Computed values

We ran LAK on L21 Rh2CuSn and found that its ΔE_f is -0.33 eV/atom.
When Cr2N (space group P-31m, No. 162) is calculated with revTPSS, the lattice parameter along the a axis is 4.747 Å and the cell length c is 4.479 Å. As measured, Cr2N (P-31m) has a = 4.806, c = 4.478 Å (hexagonal).
When beryl (Be3Al2Si6O18) is calculated with r²SCAN+D3, the shear modulus of a randomly oriented polycrystal is 79.0 GPa, the isotropic modulus of elasticity E is 208 GPa, the Poisson's ratio (polycrystalline average) is 0.315, the elastic stiffness coefficient c11 is 315 GPa, the elastic stiffness coefficient c12 is 134 GPa and the elastic stiffness coefficient c13 is 126 GPa. Experiment gives Be3Al2Si6O18 (P6/mcc) a shear modulus of 79.2 GPa (beryl, single crystal, 298 K), a Poisson's ratio of 0.309 (beryl, single crystal, 298 K, sample of density 2.698 g/cm3, Hill average from single-crystal elastic constants, ultrasonic pulse), a C11 of 304.2 GPa (beryl, single crystal, 298 K), a C12 of 128.9 GPa (hexagonal, single crystal, 298 K) and a C13 of 118.5 GPa (hexagonal, single crystal, 298 K).
We ran BLYP on CeRu4P12 (space group Im-3) (remark: in its own antiferromagnetic order) and found that its total magnetic moment per atom is 0.00 μB/atom.
When Nb2CAs MAX phase (space group P63/mmc, No. 194) is calculated with rVV10, the longitudinal sound speed c_l is 6.71 km s⁻¹, the shear-wave speed is 3.85 km s⁻¹ and the Debye temperature θ_D is 515 K. Measurements on Nb2CAs (P63/mmc) find a Debye temperature of 520 K (211 MAX phase, calorimetric).
When 1T-VSe2 (space group P-3m1) is calculated with PBE+U, the shear modulus of a randomly oriented polycrystal is 7.42 GPa, the isotropic modulus of elasticity E is 18.7 GPa and the Poisson's ratio (polycrystalline average) is 0.260.
When malayaite (CaSnSiO5) is calculated with PET-MAD, Reuss's bound at 300 K, on a structure that the potential relaxed and DFT didn't, the bulk modulus is 111 GPa.
We ran optB86b-vdW on tetragonal NaBH4 (space group P42/nmc, No. 137) and found that its lattice parameter along the a axis is 4.299 Å and its cell length c is 5.819 Å. Measurements on NaBH4 (P42/nmc) find a = 4.332, c = 5.869 Å (10 K, neutron powder diffraction).
When brucite Mg(OH)2 is calculated with SCAN, the lattice parameter along the a axis is 3.129 Å and the cell length c is 4.636 Å. As measured, it has a = 3.147, c = 4.769 Å (brucite, 299 K, X-ray diffraction).
We ran DFT (PBE) on Pd2Ga (space group Pnma, No. 62) and found that its ΔE_f is -0.63 eV/atom. Experimentally, it has a formation enthalpy of -193 kJ/mol, or -0.667 eV per atom (give or take 0.021, by high-temperature direct synthesis calorimetry).
When C15 ZrMo2 (space group Fd-3m, No. 227) is calculated with HSE06+D3, the bulk modulus is 224 GPa. In experiments on ZrMo2 (Fd-3m), the bulk modulus is 200.4 GPa (longitudinal and transverse sound velocities).
When Li2GeO3 (space group Cmc21) is calculated with PBE0 (remark: of the electrons alone, at long wavelengths), the refractive index n is 1.66 and the optical birefringence is 0.0308. In experiments on Li2GeO3 (Cmc21), the refractive index is 1.7 (at 589 nm).
We ran HSEsol on Na2CdGe2S6 (space group Cc) and found that its lattice parameter along the a axis is 7.313 Å, its length of lattice vector b is 12.592 Å, its cell length c is 11.527 Å and its lattice angle β is 98.85 deg.
We ran vdW-DF-cx on α-Mg3Bi2 (space group P-3m1, No. 164) and found that its bulk modulus is 39 GPa. Experimentally, it has a bulk modulus of 37 GPa (trigonal CaAl2Si2-type, 300 K, equation of state fit to powder XRD).
We ran r²SCAN+rVV10 on SrBi2Nb2O9 (space group Cmc21) and found that its V/N is 13.6 Å³ per atom. Experiment gives it a volume of 13.53 Å³/atom (diffraction).
When argutite (GeO2) is calculated with DFT-LDA, the calculated smallest direct gap is 1.91 eV. When it is measured, the band gap is 4.68 eV (rutile).